| Crystal | Space group | System | Theory | Result | lab value |
|---|---|---|---|---|---|
| SnGeS<sub>2</sub> | #123 | - | DFT (r2SCAN) | elastic stiffness constant C<sub>44</sub> 22.56 GPa; VRH Poisson's ratio 0.258; aggregate compressional wave velocity V<sub>P</sub> 4.766 km s⁻¹; polycrystalline transverse sound velocity 2.722 km s⁻¹; elastic Debye temperature θ<sub>D</sub> 320.7 K | - |
| Fe<sub>6</sub>GaGe<sub>2</sub> | #189 | - | MACE-MPA-0 (machine-learned potential) | elastic stiffness constant C<sub>44</sub> 51.70 GPa; VRH Poisson's ratio 0.389; aggregate compressional wave velocity V<sub>P</sub> 5.013 km s⁻¹; polycrystalline transverse sound velocity 2.138 km s⁻¹; elastic Debye temperature θ<sub>D</sub> 309.3 K | - |
| Hf<sub>5</sub>Ga<sub>2</sub>B<sub>3</sub> | #166 | - | MACE-MPA-0 (machine-learned potential) | elastic stiffness constant C<sub>44</sub> 92.91 GPa; VRH Poisson's ratio 0.252; aggregate compressional wave velocity V<sub>P</sub> 4.246 km s⁻¹; polycrystalline transverse sound velocity 2.445 km s⁻¹; elastic Debye temperature θ<sub>D</sub> 315.0 K | - |
| NaBa<sub>3</sub>Ta<sub>2</sub>O<sub>9</sub> | #164 | - | MACE-MPA-0 (machine-learned potential) | elastic stiffness constant C<sub>44</sub> 32.78 GPa; VRH Poisson's ratio 0.308; aggregate compressional wave velocity V<sub>P</sub> 4.763 km s⁻¹; polycrystalline transverse sound velocity 2.507 km s⁻¹; elastic Debye temperature θ<sub>D</sub> 337.7 K | - |
| ZnSiO<sub>3</sub> | #161 | - | SevenNet-0 (machine-learned potential) | elastic stiffness constant C<sub>44</sub> 103.5 GPa; VRH Poisson's ratio 0.268; aggregate compressional wave velocity V<sub>P</sub> 8.307 km s⁻¹; polycrystalline transverse sound velocity 4.678 km s⁻¹; elastic Debye temperature θ<sub>D</sub> 753.0 K | - |
| TiCo<sub>2</sub>IrSi<sub>5</sub> | #156 | - | PET-OMat-S (machine-learned potential) | elastic stiffness constant C<sub>44</sub> 61.30 GPa; VRH Poisson's ratio 0.363; aggregate compressional wave velocity V<sub>P</sub> 6.048 km s⁻¹; polycrystalline transverse sound velocity 2.802 km s⁻¹; elastic Debye temperature θ<sub>D</sub> 387.4 K | - |
| In<sub>4</sub>Al<sub>3</sub>P<sub>6</sub>Sb | #160 | - | vdW-DF2 | elastic stiffness constant C<sub>44</sub> 27.96 GPa; VRH Poisson's ratio 0.248; estimated Vickers hardness (empirical correlation) 4.701 GPa; aggregate compressional wave velocity V<sub>P</sub> 4.983 km s⁻¹; polycrystalline transverse sound velocity 2.884 km s⁻¹; elastic Debye temperature θ<sub>D</sub> 318.2 K | - |
| Ti<sub>2</sub>Ge | #140 | - | PET-OMat-S (machine-learned potential) | elastic stiffness constant C<sub>44</sub> 105.1 GPa; VRH Poisson's ratio 0.232; aggregate compressional wave velocity V<sub>P</sub> 6.510 km s⁻¹; polycrystalline transverse sound velocity 3.848 km s⁻¹; elastic Debye temperature θ<sub>D</sub> 499.5 K | - |
| MoTiCSi | #160 | - | PET-MAD-S 1.6 (machine-learned potential) | elastic stiffness constant C<sub>44</sub> 115.6 GPa; VRH Poisson's ratio 0.266; aggregate compressional wave velocity V<sub>P</sub> 7.255 km s⁻¹; polycrystalline transverse sound velocity 4.098 km s⁻¹; elastic Debye temperature θ<sub>D</sub> 579.3 K | - |
| NaAlGeSe<sub>4</sub> | #82 | - | PET-OMAD-S (machine-learned potential) | elastic stiffness constant C<sub>44</sub> 18.51 GPa; VRH Poisson's ratio 0.257; aggregate compressional wave velocity V<sub>P</sub> 3.062 km s⁻¹; polycrystalline transverse sound velocity 1.753 km s⁻¹; elastic Debye temperature θ<sub>D</sub> 194.3 K | - |
| YZn<sub>2</sub>Al | #194 | at the lattice parameters of YPd<sub>2</sub>Al | PET-MAD-S 1.6 (machine-learned potential) | elastic stiffness constant C<sub>44</sub> 48.61 GPa; VRH Poisson's ratio 0.276; aggregate compressional wave velocity V<sub>P</sub> 4.638 km s⁻¹; polycrystalline transverse sound velocity 2.581 km s⁻¹; elastic Debye temperature θ<sub>D</sub> 322.1 K | - |
| Y<sub>2</sub>Pt<sub>5</sub>Si<sub>2</sub> | #123 | - | hybrid DFT (HSE06) | elastic stiffness constant C<sub>44</sub> 94.21 GPa; VRH Poisson's ratio 0.330; aggregate compressional wave velocity V<sub>P</sub> 4.386 km s⁻¹; polycrystalline transverse sound velocity 2.208 km s⁻¹; elastic Debye temperature θ<sub>D</sub> 286.5 K | - |
| Zr<sub>2</sub>IrPd<sub>3</sub>Si<sub>4</sub> | #115 | - | PET-OMat-S (machine-learned potential) | elastic stiffness constant C<sub>44</sub> 36.90 GPa; VRH Poisson's ratio 0.364; aggregate compressional wave velocity V<sub>P</sub> 5.290 km s⁻¹; polycrystalline transverse sound velocity 2.443 km s⁻¹; elastic Debye temperature θ<sub>D</sub> 324.6 K | - |
| Zr<sub>2</sub>Co<sub>2</sub>Sn | #127 | - | MACE-MPA-0 (machine-learned potential) | elastic stiffness constant C<sub>44</sub> 62.61 GPa; VRH Poisson's ratio 0.341; aggregate compressional wave velocity V<sub>P</sub> 4.933 km s⁻¹; polycrystalline transverse sound velocity 2.422 km s⁻¹; elastic Debye temperature θ<sub>D</sub> 315.7 K | - |
| Fe2Co9Pd | P3m1 | - | EAM (force field) | elastic stiffness constant C<sub>44</sub> 52.51 GPa; VRH Poisson's ratio 0.354; aggregate compressional wave velocity V<sub>P</sub> 5.186 km s⁻¹; polycrystalline transverse sound velocity 2.466 km s⁻¹; elastic Debye temperature θ<sub>D</sub> 365.2 K | - |
| Ni2ZnSn4 | R-3m | - | PET-OMat-S (machine-learned potential) | elastic stiffness constant C<sub>44</sub> 36.27 GPa; VRH Poisson's ratio 0.306; aggregate compressional wave velocity V<sub>P</sub> 3.927 km s⁻¹; polycrystalline transverse sound velocity 2.076 km s⁻¹; elastic Debye temperature θ<sub>D</sub> 254.2 K | - |
| Cr<sub>8</sub>Ni | #139 | - | PET-OMat-S (machine-learned potential) | elastic stiffness constant C<sub>44</sub> 27.34 GPa; VRH Poisson's ratio 0.387; aggregate compressional wave velocity V<sub>P</sub> 6.047 km s⁻¹; polycrystalline transverse sound velocity 2.601 km s⁻¹; elastic Debye temperature θ<sub>D</sub> 387.5 K | - |
| Ti5Ta | P-62m | - | PET-OMAD-S (machine-learned potential) | elastic stiffness constant C<sub>44</sub> 44.48 GPa; VRH Poisson's ratio 0.311; aggregate compressional wave velocity V<sub>P</sub> 5.326 km s⁻¹; polycrystalline transverse sound velocity 2.792 km s⁻¹; elastic Debye temperature θ<sub>D</sub> 362.3 K | - |
| Ti<sub>2</sub>C | #164 | - | GFN1-xTB (tight binding) | elastic stiffness constant C<sub>44</sub> 89.60 GPa; VRH Poisson's ratio 0.300 | - |
| Cs<sub>2</sub>RhI<sub>5</sub> | #123 | - | SevenNet-0 (machine-learned potential) | elastic stiffness constant C<sub>44</sub> 3.34 GPa; VRH Poisson's ratio 0.276; aggregate compressional wave velocity V<sub>P</sub> 1.543 km s⁻¹; polycrystalline transverse sound velocity 0.859 km s⁻¹; elastic Debye temperature θ<sub>D</sub> 77.85 K | - |
| Zn4Be3S6Se | R3m | - | PET-OMat-S (machine-learned potential) | elastic stiffness constant C<sub>44</sub> 35.47 GPa; VRH Poisson's ratio 0.271; aggregate compressional wave velocity V<sub>P</sub> 5.924 km s⁻¹; polycrystalline transverse sound velocity 3.320 km s⁻¹; elastic Debye temperature θ<sub>D</sub> 418.7 K | - |
| Sc<sub>2</sub>H<sub>2</sub>IBr<sub>3</sub> | #156 | - | PET-MAD-S 1.6+D3(BJ) (machine-learned potential) | elastic stiffness constant C<sub>44</sub> 9.08 GPa; VRH Poisson's ratio 0.237 | - |
| Sc4AsS3 | I4/mmm | - | MACE-MPA-0 (machine-learned potential) | elastic stiffness constant C<sub>44</sub> 45.43 GPa; VRH Poisson's ratio 0.235; aggregate compressional wave velocity V<sub>P</sub> 6.875 km s⁻¹; polycrystalline transverse sound velocity 4.046 km s⁻¹; elastic Debye temperature θ<sub>D</sub> 506.0 K | - |
| CoNi<sub>3</sub>Cu<sub>2</sub> | #164 | - | EAM (force field) | elastic stiffness constant C<sub>44</sub> 64.41 GPa; VRH Poisson's ratio 0.293; aggregate compressional wave velocity V<sub>P</sub> 5.354 km s⁻¹; polycrystalline transverse sound velocity 2.897 km s⁻¹; elastic Debye temperature θ<sub>D</sub> 429.9 K | - |
| Tl<sub>2</sub>Te | #164 | - | DFT (LDA) | elastic stiffness constant C<sub>44</sub> 25.95 GPa; VRH Poisson's ratio 0.296; aggregate compressional wave velocity V<sub>P</sub> 2.252 km s⁻¹; polycrystalline transverse sound velocity 1.212 km s⁻¹; elastic Debye temperature θ<sub>D</sub> 126.6 K | - |
| BeCu<sub>2</sub>TiTe<sub>4</sub> | #82 | - | PET-MAD-S 1.6 (machine-learned potential) | elastic stiffness constant C<sub>44</sub> 18.83 GPa; VRH Poisson's ratio 0.380; aggregate compressional wave velocity V<sub>P</sub> 3.689 km s⁻¹; polycrystalline transverse sound velocity 1.626 km s⁻¹; elastic Debye temperature θ<sub>D</sub> 184.2 K | - |
| Nb<sub>3</sub>Ru<sub>3</sub>Ga<sub>2</sub> | #160 | - | PET-MAD-S 1.6 (machine-learned potential) | elastic stiffness constant C<sub>44</sub> 70.68 GPa; VRH Poisson's ratio 0.338; aggregate compressional wave velocity V<sub>P</sub> 5.537 km s⁻¹; polycrystalline transverse sound velocity 2.740 km s⁻¹; elastic Debye temperature θ<sub>D</sub> 367.9 K | - |
| Ni<sub>7</sub>Al<sub>2</sub> | #164 | - | EAM (force field) | elastic stiffness constant C<sub>44</sub> 29.91 GPa; VRH Poisson's ratio 0.382; aggregate compressional wave velocity V<sub>P</sub> 4.703 km s⁻¹; polycrystalline transverse sound velocity 2.059 km s⁻¹; elastic Debye temperature θ<sub>D</sub> 300.7 K | - |
| CO<sub>2</sub> | #136 | - | PET-MAD-S 1.6+D3(BJ) (machine-learned potential) | elastic stiffness constant C<sub>44</sub> 8.14 GPa; VRH Poisson's ratio 0.292 | CO2 (Pa-3): Poisson's ratio 0.26 (80 K) |
| RbKZnTe | #216 | at the lattice parameters of RbKHgTe | hybrid DFT (HSE06) | elastic stiffness constant C<sub>44</sub> 9.44 GPa; VRH Poisson's ratio 0.235; aggregate compressional wave velocity V<sub>P</sub> 2.592 km s⁻¹; polycrystalline transverse sound velocity 1.525 km s⁻¹; elastic Debye temperature θ<sub>D</sub> 148.3 K | - |
| BaOsSbO6 | P312 | - | SevenNet-0 (machine-learned potential) | elastic stiffness constant C<sub>44</sub> 29.57 GPa; VRH Poisson's ratio 0.347; aggregate compressional wave velocity V<sub>P</sub> 4.454 km s⁻¹; polycrystalline transverse sound velocity 2.153 km s⁻¹; elastic Debye temperature θ<sub>D</sub> 284.8 K | - |
| CeCuPO | #166 | - | MACE-MPA-0 (machine-learned potential) | elastic stiffness constant C<sub>44</sub> 63.81 GPa; VRH Poisson's ratio 0.283; aggregate compressional wave velocity V<sub>P</sub> 5.567 km s⁻¹; polycrystalline transverse sound velocity 3.062 km s⁻¹; elastic Debye temperature θ<sub>D</sub> 400.1 K | - |